DFT results

With DFT (LDA), we obtain for trigonal Pd3Pt2Si4 (P3m1, no. 156) (at 2.5 GPa) a density of states within about 0.2 eV of the Fermi level of 0.391 states/eV per atom.
With DFT-PBEsol, we obtain for monoclinic W5Sc (C2/m, no. 12) a density of states within about 0.2 eV of the Fermi level of 0.663 states/eV per atom, a shear modulus (Hill average) of 111.4 GPa, a Young's modulus (Hill average) of 290.2 GPa, a Poisson's ratio (Hill average) of 0.303, a longitudinal speed of sound in a polycrystal of 4.880 km/s and a transverse speed of sound in a polycrystal of 2.596 km/s.
Calculations on monoclinic Cu6AgNi (P2/m, no. 10) with DFT-HSE06 yield a density of states within about 0.2 eV of the Fermi level of 0.239 states/eV per atom.
With DFT-HSE06, we obtain for monoclinic Pt5S (C2/m, no. 12) a density of states within about 0.2 eV of the Fermi level of 0.621 states/eV per atom.
In the lab, Pd3Fe (Pm-3m) shows an ordered moment of 3.1 μB (ordered, for Fe). With DFT-r2SCAN, we obtain for L12 Pd3Fe a density of states within about 0.2 eV of the Fermi level of 0.610 states/eV per atom, a mean Fermi velocity of 3.890 10⁵ m/s, a spin polarisation near the Fermi level of -48.04 % and a largest spin moment on one atom of 3.504 μB.
Calculations on 2H-NbS2 (P63/mmc) (+2% uniaxial strain along [11-20], other dimensions held) with GFN1-xTB (tight binding) (remark: doubtful: this method may have relaxed the cell to another structure than the given one) yield a density of states within about 0.2 eV of the Fermi level of 1.059 states/eV per atom, an energy relative to the unstrained cell of -17.02 meV/atom and a uniaxial stress, positive in tension of -1.472 GPa.
With DFT-HSE06, we obtain for tetragonal Al3Ir4Fe (P4/mmm, no. 123) a density of states within about 0.2 eV of the Fermi level of 0.170 states/eV per atom, a spin polarisation near the Fermi level of 28.81 %, a shear modulus (Hill average) of 118.0 GPa, a Young's modulus (Hill average) of 306.4 GPa, an elastic constant C11 of 430.2 GPa and an elastic constant C12 of 143.7 GPa.
Calculations on cubic Pt4FeZr (F-43m, no. 216) with LAK yield a density of states within about 0.2 eV of the Fermi level of 0.932 states/eV per atom, a spin polarisation near the Fermi level of -64.74 % and a largest spin moment on one atom of 3.442 μB.
With rSCAN, we obtain for VS2 (P42/mnm) (+1.12% shear strain between [001] and [110]) a density of states within about 0.2 eV of the Fermi level of 0.831 states/eV per atom.
When BaMn2As2 (I4/mmm) is measured, the ordered moment is 3.88 μB (tetragonal ThCr2Si2-type, for Mn, 10 K, neutron powder diffraction). Calculations on tetragonal barium manganese arsenide (BaMn2As2) (I4/mmm, no. 139) with LDA (VWN) yield a density of states within about 0.2 eV of the Fermi level of 0.354 states/eV per atom and a largest spin moment on one atom of 3.006 μB.
With DFT-r2SCAN, we obtain for rhombohedral VTiN2 (R-3m, no. 166) (-1.2% uniaxial strain along [11-20]) a density of states within about 0.2 eV of the Fermi level of 0.526 states/eV per atom, a mean Fermi velocity of 4.794 10⁵ m/s, an energy relative to the unstrained cell of 2.089 meV/atom and a uniaxial stress, positive in tension of -5.826 GPa.
Calculations on hexagonal TaMoS2Se2 (P-6m2, no. 187) with DFT (LDA) yield a density of states within about 0.2 eV of the Fermi level of 0.497 states/eV per atom.
With DFT-r2SCAN, we obtain for Ta7Ni (I4/mmm) (at 3 GPa) a density of states within about 0.2 eV of the Fermi level of 0.689 states/eV per atom.
With MS0, we obtain for La2CdSi2 (C2/m) a density of states within about 0.2 eV of the Fermi level of 0.357 states/eV per atom.
Calculations on tetragonal Mo8Nb (I4/mmm, no. 139) (+1% biaxial strain in the (001) plane) with r2SCAN+SOC yield a density of states within about 0.2 eV of the Fermi level of 0.531 states/eV per atom.
With DFT (LDA), we obtain for hexagonal SnMgSe2 (P-6m2, no. 187) (on the lattice of MgZnSe2) a density of states within about 0.2 eV of the Fermi level of 0.090 states/eV per atom.
Calculations on orthorhombic Ni5Co (Cmmm, no. 65) (on the lattice of CoPd5) with DFT-PBEsol yield a density of states within about 0.2 eV of the Fermi level of 1.924 states/eV per atom, a spin polarisation near the Fermi level of -79.32 %, a largest spin moment on one atom of 1.979 μB, a magnetocrystalline anisotropy (positive for an easy axis) of -0.011 meV/atom, a magnetocrystalline anisotropy per volume (positive for an easy axis) of -0.127 MJ/m³ and an orbital moment of the most magnetic element of 0.135 μB.
With r2SCAN-L, we obtain for orthorhombic Ga4Ca2Sr (Immm, no. 71) a density of states within about 0.2 eV of the Fermi level of 0.586 states/eV per atom.
Calculations on cubic lutetium polonide (LuPo) (Fm-3m, no. 225) with AM05+SOC yield a density of states within about 0.2 eV of the Fermi level of 0.725 states/eV per atom and a mean Fermi velocity of 6.457 10⁵ m/s.
With DFT (LDA), we obtain for orthorhombic Co5Mo (Cmmm, no. 65) a density of states within about 0.2 eV of the Fermi level of 1.403 states/eV per atom, a spin polarisation near the Fermi level of -20.97 % and a largest spin moment on one atom of 1.135 μB.
With DFT-r2SCAN, we obtain for trigonal Ni2PtRu6 (P-3m1, no. 164) (at 6 GPa) a density of states within about 0.2 eV of the Fermi level of 1.200 states/eV per atom.
With DFT (LDA), we obtain for FeB-type zirconium monogermanide (at 8 GPa) a density of states within about 0.2 eV of the Fermi level of 0.233 states/eV per atom.
Calculations on tetragonal Rh4SrP3 (P4/mmm, no. 123) (+2.4% shear strain between [110] and [001]) with optB88-vdW yield a density of states within about 0.2 eV of the Fermi level of 0.357 states/eV per atom.
With DFT-r2SCAN, we obtain for monoclinic In2AgNi (P2_1/m, no. 11) a density of states within about 0.2 eV of the Fermi level of 0.429 states/eV per atom.
With mBEEF, we obtain for 2H-tantalum(IV) sulfide (+1% biaxial strain in the (0001) plane, other dimensions held) a density of states within about 0.2 eV of the Fermi level of 0.808 states/eV per atom.
Calculations on hexagonal ZnSn2N (P6_3/mmc, no. 194) (on the lattice of Ti2ZnN) with DFT-r2SCAN yield a density of states within about 0.2 eV of the Fermi level of 0.302 states/eV per atom.
Calculations on tetragonal SnCo2Mg (P4/mmm, no. 123) with DFT (LDA) yield a density of states within about 0.2 eV of the Fermi level of 0.523 states/eV per atom, a mean Fermi velocity of 2.369 10⁵ m/s, a shear modulus (Hill average) of 80.43 GPa, a Young's modulus (Hill average) of 205.3 GPa, an elastic constant C11 of 270.7 GPa and an elastic constant C12 of 65.65 GPa.
With vdW-DF-cx, we obtain for rhombohedral Au2Ti2C (R-3m, no. 166) a density of states within about 0.2 eV of the Fermi level of 0.452 states/eV per atom.
With vdW-DF-cx, we obtain for AgZn5 (Cmmm) (-0.75% uniaxial strain along [010]) a density of states within about 0.2 eV of the Fermi level of 0.289 states/eV per atom.
With optB86b-vdW, we obtain for tetragonal Co4WNb5 (P4/mmm, no. 123) (-0.75% uniaxial strain along [001]) a density of states within about 0.2 eV of the Fermi level of 1.103 states/eV per atom.
Calculations on rhombohedral TiIn2RbCl6 (R3, no. 146) (-0.75% biaxial strain in the (0001) plane) with DFT-r2SCAN yield a density of states within about 0.2 eV of the Fermi level of 0.494 states/eV per atom, a spin polarisation near the Fermi level of 100 % and a largest spin moment on one atom of 0.821 μB.
Calculations on tetragonal Ga3NbZr4 (I4/mmm, no. 139) with DFT-r2SCAN yield a density of states within about 0.2 eV of the Fermi level of 0.361 states/eV per atom.